DFT results

perovskite caesium cadmium fluoride, +2% strain along the [110] axis, no transverse cell relaxation; PET-MAD-S 1.6+D3(BJ) (machine-learned potential); energy difference ΔE with respect to the unstrained lattice 2.064 meV/atom; axial stress under uniaxial loading (tensile positive) 1.839 GPa
Sc2AlInN4 in Imma, ordered, space group Imma, 62% unlike pairs; PET-MAD-S 1.6 (machine-learned potential); polycrystalline shear modulus in the Voigt-Reuss-Hill approximation 143.8 GPa; VRH Young's modulus 350.4 GPa; highest Γ-point phonon frequency of the simulation cell 708.0 1/cm; energy relative to the ordered P2/m structure 17.48 meV/atom
ScTi6Ta in P-6m2; PET-OMAD-S (machine-learned potential); incompressibility 110 GPa
WMoS4 in R3m, +1.2% biaxial strain in the (0001) plane; DFT-LDA; hole effective mass (harmonic mean over directions) 0.585 m0
Hg2SSe in Pmc21; PET-OMat-S+D3(BJ) (machine-learned potential); cell volume per atom 27.7 A^3/atom
VHfCN in R3m, biaxially strained by -0.5% in the (0001) plane; WC; cell volume per atom 10.3 A^3/atom
MgTa2O6 in P42/mnm; HSE06@PBE; calculated minimum direct band gap 4.814 eV; vs expt.: optical gap 4.28 eV (at an unstated temperature, from the absorption edge in transmission, on a single crystal)
SnPtSe4, ultrathin sheet, +1% in-plane biaxial strain; DFT (PBEsol); minimum optical phonon frequency ω_min at the Γ point (imaginary modes negative) 77.35 1/cm
Hf4GaAlC2 in P-6m2; SevenNet-0 (machine-learned potential); single-crystal elastic constant C44 52.43 GPa
In7NP6 in Imm2, sheared by +1.2% between the [010] and [001] axes; DFT (PBEsol); energy difference ΔE with respect to the unstrained lattice 0.474 meV/atom; tangential stress 0.534 GPa
PtIr3GeSi3 in Pm; PET-OMat-S (machine-learned potential) (remark: without LO-TO splitting); highest optical phonon frequency at Γ 417 1/cm
high-temperature clinoenstatite (MgSiO3) in C2/c; DFT (PBE); calculated band gap Eg 4.69 eV; vs expt.: MgSiO3 (enstatite, Pbca): band gap 8.8 eV (300 K, normal-incidence specular reflectance)
LaAsP2 in C2/m, biaxially strained by +3% in the (010) plane; DFT (PBEsol); near-Fermi-level density of states (DOS, window half-width ≈ 0.2 eV) 0.438 states/eV per atom; energy difference ΔE with respect to the unstrained lattice 16.49 meV/atom; average in-plane stress (tensile positive) 4.162 GPa
PdCuCoSn in P3m1; DFT-LDA (remark: doubtful); near-Fermi-level density of states (DOS, window half-width ≈ 0.2 eV) 0.613 states/eV per atom
La2FeBiO6 in R-3; r2SCANh (remark: not the ground state); calculated band gap Eg 2.00 eV
ZrSi5N8 in I-4, +1.6% uniaxial strain along [100]; GFN1-xTB (tight binding); energy difference ΔE with respect to the unstrained lattice 0.858 meV/atom; axial stress under uniaxial loading (tensile positive) 1.564 GPa
Y4PTe3 in Pm-3m; optB88-vdW; incompressibility 70 GPa
Pd7Se2 in P21/c, -2.4% biaxial strain in the (010) plane; PET-OMat-S (machine-learned potential); energy difference ΔE with respect to the unstrained lattice 7.128 meV/atom; average in-plane stress (tensile positive) -3.021 GPa
HfVSn2S8 in C2/m; DFT (PBEsol); Hf-site bond length averaged over the 6 nearest neighbours 2.533 Å
CoPtNi2Si4 in Pm, +1.6% strain along the [100] axis, no transverse cell relaxation; DFT (PBEsol); near-Fermi-level density of states (DOS, window half-width ≈ 0.2 eV) 0.281 states/eV per atom; energy difference ΔE with respect to the unstrained lattice 2.901 meV/atom; axial stress under uniaxial loading (tensile positive) 4.494 GPa
Cd3STe2 in Cm; optB88-vdW; cell volume per atom 32.7 A^3/atom
stibiocolumbite (SbNbO4); DFT (PBEsol); calculated band gap Eg 2.62 eV; vs expt.: band gap 3.1 eV (powder, diffuse reflectance)
Pb2SiC in Pmm2; DFT (PBE); D_calc 7.719 g cm⁻³; average nearest-neighbour interatomic distance 2.249 Å; cell parameter a 3.177 Å; lattice constant b 3.584 Å; unit cell dimension c 8.589 Å; average distance from the Pb site to its first coordination shell 2.838 Å
Pb2CGe in Pmn21; PET-MAD-S 1.6 (machine-learned potential); minimum optical phonon frequency ω_min at the Γ point (imaginary modes negative) 36.26 1/cm
HgZnSe2 in P3m1, ε_[1-100] = +2.4%, uniaxial; DFT (PBEsol); energy difference ΔE with respect to the unstrained lattice 2.003 meV/atom; axial stress under uniaxial loading (tensile positive) 1.201 GPa
In2SeS in P-6m2; PBE+D3(BJ); D_calc 5.065 g cm⁻³; average nearest-neighbour interatomic distance 2.597 Å; cell parameter a 3.957 Å; unit cell dimension c 16.47 Å; In-site bond length averaged over the 4 nearest neighbours 2.647 Å
TiVO4 in Pc, +3% biaxial strain in the (010) plane; DFT (PBEsol); largest Ti–ligand distance in the first coordination shell 2.234 Å; strain perpendicular to the (010) plane -3.320 %
HfZrNbN3 in I4mm, biaxially strained by +2% in the (110) plane; DFT-LDA (remark: doubtful: the average over energy may be far from the value at the Fermi level itself, and can even change the other way); near-Fermi-level density of states (DOS, window half-width ≈ 0.2 eV) 0.330 states/eV per atom
Co4Pt3Pd in Pmmm, pressurized to 8 GPa; DFT (PBEsol); near-Fermi-level density of states (DOS, window half-width ≈ 0.2 eV) 1.086 states/eV per atom; near-EF spin polarization -61.12 %; max. atomic spin moment ms 1.781 Bohr magnetons
AuAg9In2 in P4/mmm; MACE-MPA-0 (machine-learned potential); minimum optical phonon frequency ω_min at the Γ point (imaginary modes negative) 41.63 1/cm
wurtzite InSb in P63mc, started as wurtzite; vdW-DF-C09; incompressibility 42 GPa; vs expt.: InSb (zincblende, F-43m): bulk modulus 47.4 GPa
Hg5Se2Te3 in I-4m2; PET-OMAD-S (machine-learned potential); cell volume per atom 32.3 A^3/atom